First-principles data

formula & symmetry & case & experiment & theory & remark & result \\
\hline
Cs$_2$AgCuO$_2$ & C2/m & - & - & MACE-MPA-0 (machine-learned potential) & - & E$_f$ -1.0 eV/atom \\
PdPtGe & Pm & - & - & PBEsol & - & cell parameter a 6.598 Å; b-axis length 3.554 Å; lattice parameter c 6.624 Å; density 13.80 g cm⁻³; mean nearest-neighbor separation 2.504 Å; conventional-cell β 119.6 deg \\
Ga5P2As3 & Cm & (010) surface, 7.9 Å film & - & PBEsol & - & E$_{vac}$ − E$_{CBM}$ 4.1 eV \\
HfSSe & P3m1 & atomically thin sheet, 3 layers & - & PBE+D3(BJ) & - & cleavage energy 0.4 J/m^2 \\
Ir$_5$CoAl$_6$ & Cmmm & point defect $\mathrm{v_{Ir}}$ (q = 0) (site 2 of 3), 36-atom cell & - & PBE & - & average outward breathing displacement of the defect's nearest neighbours -0.131 Å; largest displacement of a host atom 0.145 Å \\
Ga$_3$AlP$_4$ & R3m & - & - & LDA & - & calculated largest energy gap near the Fermi level 1.458 eV; calculated energy of the lowest unoccupied state relative to the highest occupied state 1.458 eV \\
Zr$_2$Ga & I4/mcm & - & formation enthalpy -160 kJ/mol (give or take 0.022, by direct synthesis calorimetry) & LDA & doubtful: it includes the strain energy of another functional's geometry & E$_f$ -0.5 eV/atom \\
BaAl$_4$ & I4/mmm & point defect $\mathrm{v_{Al}}$ (q = 0) (5-fold site), under +1.5% of biaxial strain in the (001) plane, 25-atom cell & - & PBEsol & - & density of states N(E) averaged over approximately E$_F$ ± 0.4 eV 0.342 states/eV per atom \\
K4ZnPAs & R3m & - & - & PBEsol & - & lowest zone-center optical phonon frequency (negative if imaginary) 44.09 cm^-1 \\
HfMoN$_2$ & P$\bar{6}$m2 & - & - & r²SCAN & doubtful: it includes the strain energy of another functional's geometry & E$_f$ -1.0 eV/atom \\
GeSi$_3$O$_8$ & P2/m & point defect $\mathrm{v_{Ge}}$ (q = 0), 48-atom cell & - & PBE & doubtful: the moment doesn't fit the electron count, so bands are partly filled on this k-mesh & total spin moment per cell 3.029 μ_B; maximum site-projected spin moment 0.290 μ_B \\
L12 MnPt3 & Pm-3m & - & saturation moment per atom 1.01 μB (Cu3Au type, 0 K, ordered state) & LDA & - & magnetization M 1.0 μ_B/atom \\
Ga$_3$Al$_2$P$_5$(11$\bar{2}$0) surface & R3m & 3.9 Å film & - & r²SCAN & doubtful: it includes the strain energy of another functional's geometry & γ$_{surf}$ 0.8 J/m^2 \\
Si$_2$GeSn & R3m & point defect $\mathrm{Bi_{Sn}}$, 1 in 7 & - & PBE & doubtful & density of states N(E) averaged over approximately E$_F$ ± 0.4 eV 0.182 states/eV per atom \\
ReRu$_3$ & P6$_3$/mmc & point defect $\mathrm{v_{Re}}$ (q = 0), 24-atom cell & - & r²SCAN & - & density of states N(E) averaged over approximately E$_F$ ± 0.4 eV 0.850 states/eV per atom \\
In$_2$Al$_2$AsSb$_3$ & Pmm2 & point defect $\mathrm{As_{Sb}}$ (q = 0) (site 1 of 2), 32-atom cell, from the pure elements & - & PBE & - & formation energy E$_f$ -0.4 eV \\
PtCu$_4$ & R$\bar{3}$m & - & - & MEAM (force field) & - & lowest zone-center optical phonon frequency (negative if imaginary) 51.77 cm^-1 \\
ScInGa$_2$Al$_4$O$_{12}$ & Pm & - & - & revPBE & doubtful: it includes the strain energy of another functional's geometry & mixing energy relative to ScGaAl$_2$O$_6$ and InGaAl$_2$O$_6$ in the Pm structure 1.773 meV per atom \\
cesium hexachlorogermanate (Cs$_2$GeCl$_6$) & Fm$\bar{3}$m & (111) slab, 11.8 Å film & - & revPBE & - & E$_{vac}$ − E$_{CBM}$ 4.2 eV \\
Zr$_3$Mo$_3$Si$_2$ & R32 & point defect $\mathrm{Zn_{Si}}$, under -2% of biaxial strain in the (0001) plane ({111} on the underlying cubic axes), 25% Zn & - & LDA & - & density of states N(E) averaged over approximately E$_F$ ± 0.4 eV 0.979 states/eV per atom \\
BiSb$_5$Se$_2$Te$_7$ & Cm & - & - & SevenNet-l3i5+D3(BJ) (machine-learned potential) & - & volume 31 Å^3/atom \\
PtSeTe & P3m1 & point defect $\mathrm{Bi_{Se}}$, 1 in 9 & - & PBE & - & cell parameter a 3.967 Å; lattice parameter c 5.397 Å; average nearest-neighbor distance at the 3-coordinate dopant site 2.791 Å; relative variation of the volume per atom 4.022 % \\
CoNi4Si10 & C2/m & (001) surface, 8.1 Å film & - & vdW-DF2 & - & work function φ 4.9 eV \\
MoReS$_4$ & Cm & - & - & PBE & - & density of states N(E) averaged over approximately E$_F$ ± 0.2 eV 0.439 states/eV per atom \\
HfV$_3$Si$_4$Ge$_4$ & C222 & - & - & PBEsol & - & volume 14 Å^3/atom \\
PbBi$_2$Te$_4$ & R3m & atomically thin sheet, 1 layer & - & HSE06 & doubtful: the step to a band edge, which was taken from another method's bands, may not hold here & E$_{vac}$ − E$_{CBM}$ 5.5 eV \\
Pt$_3$Hg(111) surface & Pm$\bar{3}$m & 11.6 Å film & - & PET-MAD-S 1.6 (machine-learned potential) & - & γ$_{surf}$ 1.2 J/m^2 \\
RhCo & P$\bar{6}$m2 & - & - & SevenNet-l3i5 (machine-learned potential) & - & B$_0$ 184 GPa \\
zirconium dioxide (ZrO$_2$) & P4$_2$/nmc & point defect $\mathrm{Nb_{Zr}}$, 1 in 8 & - & PBEsol & - & total spin moment per cell 1 μ_B; maximum site-projected spin moment 0.430 μ_B \\
Pb$_2$SSe(110) surface & P4/mmm & 6.0 Å film & - & PBEsol & - & E$_{vac}$ − E$_{CBM}$ 3.1 eV \\
B1 magnesium sulphide & - & point defect $\mathrm{v_{S}}$ (q = 0), 32-atom cell & - & PBE & - & calculated largest energy gap near the Fermi level 1.258 eV; calculated energy of the lowest unoccupied state relative to the highest occupied state 1.258 eV \\
LaAgF$_4$(11$\bar{2}$0) surface & R$\bar{3}$m & 8.3 Å film & - & PBEsol & - & IP 5.4 eV \\